When LuVAg (space group Fmm2, orthorhombic) is calculated with PBE, the density of states within about 0.4 eV of the Fermi energy is 0.756 states/eV per atom and the highest spin magnetic moment among all atomic sites is 2.123 μB.
When TiTa<sub>2</sub>AlC<sub>2</sub> (space group P3m1, trigonal) is calculated with PBEsol, the density of states within about 0.4 eV of the Fermi energy is 0.332 states/eV per atom.
When WZrS<sub>3</sub>Te (space group P-6m2, hexagonal) is calculated with PBE+D3(BJ), the density of states within about 0.4 eV of the Fermi energy is 0.325 states/eV per atom.
When Ga<sub>3</sub>V<sub>3</sub>N<sub>8</sub> (space group P-6, hexagonal) (uniaxial strain ∥ [0001]: -1.5%) is calculated with AM05 (remark: doubtful), the density of states within about 0.4 eV of the Fermi energy is 0.153 states/eV per atom.
We ran PBEsol on HfVO<sub>4</sub> (space group Pmn2<sub>1</sub>, orthorhombic) and found that its density of states within about 0.4 eV of the Fermi energy is 0.419 states/eV per atom, its highest spin magnetic moment among all atomic sites is 0.984 μB and its total-energy difference E − E_I-4m2 is -1.53 meV/atom.
When W<sub>2</sub>GeSiO<sub>8</sub> (space group Cmm2, orthorhombic) is calculated with PBE, the density of states within about 0.4 eV of the Fermi energy is 0.316 states/eV per atom.
When RuCoPtSi6 (space group P-3m1) (P-3m1 order with 33% unlike pairs) is calculated with PBE, the density of states within about 0.4 eV of the Fermi energy is 0.343 states/eV per atom.
When TaNb2W3C5 (space group Cm) (+2% biaxial strain in the (010) plane, other dimensions held) is calculated with PBE, the density of states within about 0.4 eV of the Fermi energy is 0.408 states/eV per atom.
We ran RPBE on C14 Laves phase TiFe<sub>2</sub> (-0.8% equibiaxial strain in (0001)) (remark: doubtful) and found that its density of states within about 0.4 eV of the Fermi energy is 1.053 states/eV per atom, its spin polarisation near the Fermi level is -10.00 %, its highest spin magnetic moment among all atomic sites is 1.885 μB, its E<sub>strain</sub> is 1.758 meV/atom and its direction-averaged in-plane stress σ<sub>ip</sub> (positive for tension) is -2.399 GPa. When TiFe2 (P63/mmc) is measured, the ordered moment is 1.4 μB (for Fe, the largest, on the 6h site, at 4 K).
When Ta<sub>3</sub>VS<sub>10</sub> (space group P4mm, tetragonal) is calculated with vdW-DF-cx, the density of states within about 0.4 eV of the Fermi energy is 0.492 states/eV per atom, the spin polarisation near the Fermi level is 16.74 % and the highest spin magnetic moment among all atomic sites is 0.729 μB.
We ran LDA on SnReS<sub>2</sub>Se<sub>2</sub> (space group P3m1, trigonal) (-1% equibiaxial strain in (0001)) and found that its density of states within about 0.4 eV of the Fermi energy is 0.478 states/eV per atom.
When Ti<sub>5</sub>VO<sub>10</sub> (space group Amm2, orthorhombic) is calculated with PBEsol, the density of states within about 0.4 eV of the Fermi energy is 0.585 states/eV per atom, the spin polarisation near the Fermi level is 51.55 % and the highest spin magnetic moment among all atomic sites is 1.525 μB.